Computed values

Compound, Space group, System, Theory, Remark, Result, expt.
TeO2, -, sheet, DFT-PBE, doubtful, electron effective mass 0.61 m_e, -
CsCl-type potassium bromide, -, -, PET-MAD-S 1.6 (machine-learned potential), -, formation energy -2.05 eV/atom, "KBr (NaCl type, Fm-3m): formation enthalpy -94.12 kcal/mol (298 K)"
ZnBi2SnO6, Cm, -, DFT-PBE, -, volume 15.0 Å³/atom, -
Mg2ZnO3, "P-3m1, trigonal", "uniaxial [0001] strain of -3.6%, laterally clamped", BLYP, -, "energy relative to the unstrained cell 13.30 meV/atom; uniaxial stress, positive in tension -11.56 GPa", -
ordered Mg0.5Zn0.5O, "P3m1, trigonal", +2% biaxial strain parallel to (10-10), PBE+D3, -, theoretical band gap 1.74 eV, "Mg0.5Zn0.5O (alloy, P63mc): band gap 4.5 eV (film)"
GeSc4Te7, P-3m1, +1.6% biaxial strain in the (0001) plane, HSEsol, -, theoretical band gap 1.10 eV, -
ZrMoN2, P-3m1, at 7.5 GPa, DFT-r2SCAN, -, density of states within about 0.2 eV of the Fermi level 0.297 states/eV per atom, -
TiSi, Cmmm, -, DFT (LDA), -, density of states within about 0.2 eV of the Fermi level 0.550 states/eV per atom; mean Fermi velocity 4.514 10⁵ m/s, -
FeTaSe4, -, "sheet, +3.6% uniaxial strain along a shortest lattice vector, other dimensions held", DFT-PBEsol, -, density of states within about 0.2 eV of the Fermi level 0.305 states/eV per atom, -
copper(II) fluoride, -, "freestanding sheet, in-plane ε_xx = ε_yy = -1.2%", RPBE+D3, -, magnetic moment 0.33 μB/atom, -
PdAuSn8, "C222, orthorhombic", -1% biaxial strain parallel to (001), DFT-PBEsol, -, "mean in-plane stress, positive in tension -1.365 GPa", -
CdHgMg2Se4, Pmm2, +3% shear strain between [010] and [100], RPBE, -, theoretical band gap 0.94 eV, -
SnSi6Ge7, "R3m, rhombohedral", -, PET-MAD-S 1.6 (machine-learned potential), -, lowest optical phonon at the zone centre (negative if imaginary) 35.57 cm⁻¹, -
wurtzite Si0.5Ge0.5, -, -, DFT-r2SCAN, without LO-TO splitting, highest zone-center phonon 415 cm-1, "Si0.5Ge0.5 (diamond-type random alloy, Fd-3m): highest zone-centre phonon 490 cm⁻¹ (film, 300 K, Raman scattering)"
ordered Ga0.5Al0.5Sb0.25P0.25As0.5, "Aem2, orthorhombic", -, DFT-r2SCAN, -, electron effective mass 0.16 m_e, -
Fe2RuNi2, "I4mm, tetragonal", -, PET-OMat-S (machine-learned potential), -, lowest optical phonon at the zone centre (negative if imaginary) 107.5 cm⁻¹, -
NbBiCl, P3m1, -, rev-vdW-DF2, -, formation energy -0.51 eV/atom, -
ordered AlAs0.5P0.5, "P-4m2, tetragonal", -1.5% [001] uniaxial strain, DFT-PBE, -, volume 22.3 Å³/atom, -
α-tin monoxide, -, -2.4% biaxial strain parallel to (001), LAK, -, theoretical band gap 0.00 eV, unstrained SnO (P4/nmm): band gap 0.7 eV
ordered NbAs0.5P0.5, "Pc, monoclinic", +3% biaxial strain parallel to (001), DFT-PBEsol, -, longest distance from As to its first shell of neighbours 2.686 Å; strain normal to the (001) plane -2.662 %, -
HgZn2SeTe2, "P3m1, trigonal", -, DFT-HSE06, -, theoretical smallest direct gap 0.178 eV, -
NaCuSe, "P4/nmm, tetragonal", -, DFT-HSE06, -, theoretical band gap 1.26 eV, -
Hf2ZrTiSe8, P-42m, -, PBE+U, -, electron effective mass 0.17 m_e, -
hcp Au, P63/mmc, +3.6% shear strain between [1-100] and [0001], DFT-r2SCAN, -, density of states within about 0.2 eV of the Fermi level 0.286 states/eV per atom; mean Fermi velocity 13.72 10⁵ m/s; energy relative to the unstrained cell 1.895 meV/atom; shear stress 0.902 GPa, -